{"formula": "In2BP2As", "sg": "#44", "xc": "MACE-MPA-0 (machine-learned potential)", "lowest optical phonon at the zone centre (negative if imaginary) [cm⁻¹]": 69.21}
{"formula": "Pb2ZrSnO6", "sg": "Amm2", "xc": "SevenNet-l3i5 (machine-learned potential)", "lowest optical phonon at the zone centre (negative if imaginary) [cm⁻¹]": -64.68}
{"formula": "Ti-Cu compound TiCu", "sg": "#187", "case": "biaxial ε∥ = -2.4%, (0001) plane", "xc": "MACE-MPA-0 (machine-learned potential)", "lowest optical phonon at the zone centre (negative if imaginary) [cm⁻¹]": 110.8}
{"formula": "Fe-Ag compound FeAg", "sg": "#123", "xc": "EAM (force field)", "lowest optical phonon at the zone centre (negative if imaginary) [cm⁻¹]": 154.7}
{"formula": "AgAlAs2P2", "sg": "#5", "xc": "DFT (PBEsol)", "lowest optical phonon at the zone centre (negative if imaginary) [cm⁻¹]": 41.30}
{"formula": "LaSbRu2O6", "sg": "R3", "xc": "MACE-MPA-0 (machine-learned potential)", "lowest optical phonon at the zone centre (negative if imaginary) [cm⁻¹]": 87.97}
{"formula": "Zr5SiN8", "sg": "#216", "xc": "DFT (PBE)", "lowest optical phonon at the zone centre (negative if imaginary) [cm⁻¹]": 30.44, "birefringence (extraordinary less ordinary index)": 0.000}
{"formula": "CdPbSeTe", "sg": "#156", "xc": "PET-OMat-S (machine-learned potential)", "lowest optical phonon at the zone centre (negative if imaginary) [cm⁻¹]": 14.45}
{"formula": "Zn2CuGeO4", "sg": "#160", "xc": "SevenNet-0 (machine-learned potential)", "lowest optical phonon at the zone centre (negative if imaginary) [cm⁻¹]": 59.66}
{"formula": "hcp Cd", "case": "4 GPa", "xc": "DFT (LDA)", "lowest optical phonon at the zone centre (negative if imaginary) [cm⁻¹]": 48.40}
{"formula": "GeS", "sg": "#160", "case": "biaxial ε∥ = -2%, (0001) plane", "xc": "DFT (LDA)", "lowest optical phonon at the zone centre (negative if imaginary) [cm⁻¹]": 123.0}
{"formula": "vanadium carbide (VC)", "sg": "#187", "xc": "WC", "lowest optical phonon at the zone centre (negative if imaginary) [cm⁻¹]": 508.3}
{"formula": "zinc-blende BeS", "case": "-2% [001] uniaxial strain", "xc": "DFT (r2SCAN)", "lowest optical phonon at the zone centre (negative if imaginary) [cm⁻¹]": 569.7, "mean electronic relative permittivity": 4.956, "long-wavelength refractive index (mean over directions)": 2.226, "birefringence (extraordinary less ordinary index)": -0.017}
{"formula": "silver sulfide (Ag2S)", "sg": "#63", "case": "biaxial ε∥ = -1%, (001) plane", "xc": "MACE-MPA-0 (machine-learned potential)", "remark": "doubtful: it relaxed to a cell whose proportions differ from the given one's by over 8%", "lowest optical phonon at the zone centre (negative if imaginary) [cm⁻¹]": 43.09}
{"formula": "scandium lutetium oxide (ScLuO3)", "sg": "#164", "xc": "DFT (PBEsol)", "lowest optical phonon at the zone centre (negative if imaginary) [cm⁻¹]": 72.17, "mean electronic relative permittivity": 4.800, "long-wavelength refractive index (mean over directions)": 2.191, "birefringence (extraordinary less ordinary index)": -0.076}
{"formula": "antifluorite Rb2S", "xc": "DFT (PBEsol)", "lowest optical phonon at the zone centre (negative if imaginary) [cm⁻¹]": 82.31, "mean electronic relative permittivity": 3.267, "long-wavelength refractive index (mean over directions)": 1.808, "birefringence (extraordinary less ordinary index)": 0.000}
{"formula": "LaCo2Si", "sg": "R-3m", "xc": "PET-OMat-S (machine-learned potential)", "lowest optical phonon at the zone centre (negative if imaginary) [cm⁻¹]": 75.89}
{"formula": "Ni-Zn-Sn compound NiZnSn2", "sg": "#164", "xc": "SevenNet-l3i5 (machine-learned potential)", "lowest optical phonon at the zone centre (negative if imaginary) [cm⁻¹]": 88.40}
{"formula": "CdZnSe2", "sg": "R3m", "xc": "PET-OMat-S (machine-learned potential)", "lowest optical phonon at the zone centre (negative if imaginary) [cm⁻¹]": 43.01}
{"formula": "tungsten molybdenum nitride (WMo2N3)", "sg": "#164", "xc": "PET-MAD-S 1.6 (machine-learned potential)", "lowest optical phonon at the zone centre (negative if imaginary) [cm⁻¹]": 72.83}
{"formula": "1T-HfSe2", "xc": "rev-vdW-DF2", "lowest optical phonon at the zone centre (negative if imaginary) [cm⁻¹]": 94.14}
{"formula": "KAsO2", "sg": "#57", "case": "ε_biax = +2% in the (100) plane, all other strains zero", "xc": "DFT (PBEsol)", "lowest optical phonon at the zone centre (negative if imaginary) [cm⁻¹]": 34.49, "mean electronic relative permittivity": 3.172, "long-wavelength refractive index (mean over directions)": 1.781}
{"formula": "ceria (CeO2)", "sg": "Fm-3m", "xc": "MACE-MPA-0 (machine-learned potential)", "lowest optical phonon at the zone centre (negative if imaginary) [cm⁻¹]": 242.1}
{"formula": "In4P3As", "sg": "Cm", "xc": "GFN1-xTB (tight binding)", "lowest optical phonon at the zone centre (negative if imaginary) [cm⁻¹]": 32.97}
{"formula": "CsNiCl3-type CsCdBr3", "xc": "DFT (PBEsol)", "lowest optical phonon at the zone centre (negative if imaginary) [cm⁻¹]": 20.69, "mean electronic relative permittivity": 3.568, "long-wavelength refractive index (mean over directions)": 1.889, "experiment": "refractive index = 1.76 (at 1000 nm, quoted in a review table)"}
{"formula": "CoPd", "sg": "P-6m2", "xc": "EAM (force field)", "lowest optical phonon at the zone centre (negative if imaginary) [cm⁻¹]": 117.6}
{"formula": "lutetium tantalum oxide (LuTaO4)", "sg": "#115", "case": "15 GPa", "xc": "PET-OMAD-S+D3(BJ) (machine-learned potential)", "remark": "doubtful", "lowest optical phonon at the zone centre (negative if imaginary) [cm⁻¹]": 107.5}
{"formula": "LiLaHfTiO6", "sg": "#216", "xc": "DFT (PBEsol)", "lowest optical phonon at the zone centre (negative if imaginary) [cm⁻¹]": -226.7, "mean electronic relative permittivity": 5.574, "long-wavelength refractive index (mean over directions)": 2.361, "birefringence (extraordinary less ordinary index)": 0.000}
{"formula": "Li2O", "sg": "Fm-3m", "case": "+3.6% biaxial strain in the (001) plane, other dimensions held", "xc": "DFT (PBE)", "lowest optical phonon at the zone centre (negative if imaginary) [cm⁻¹]": 373.9, "mean electronic relative permittivity": 2.950, "long-wavelength refractive index (mean over directions)": 1.718, "birefringence (extraordinary less ordinary index)": 0.006, "experiment": "unstrained Li2O (Fm-3m): electronic permittivity = 2.68 (infrared reflectivity); unstrained Li2O (cubic, Fm-3m): refractive index = 1.644 (at 589 nm, 298 K)"}
{"formula": "vanadium nitride (VN)", "sg": "#194", "xc": "PET-OMat-S (machine-learned potential)", "lowest optical phonon at the zone centre (negative if imaginary) [cm⁻¹]": 232.8}
{"formula": "ordered W0.25Mo0.75N", "sg": "#12", "xc": "PET-OMAD-S (machine-learned potential)", "lowest optical phonon at the zone centre (negative if imaginary) [cm⁻¹]": -74.23}
{"formula": "ordered Ta0.5Nb0.5P", "sg": "#44", "case": "biaxial ε∥ = -1.6%, (001) plane", "xc": "DFT (PBE)", "lowest optical phonon at the zone centre (negative if imaginary) [cm⁻¹]": 160.6}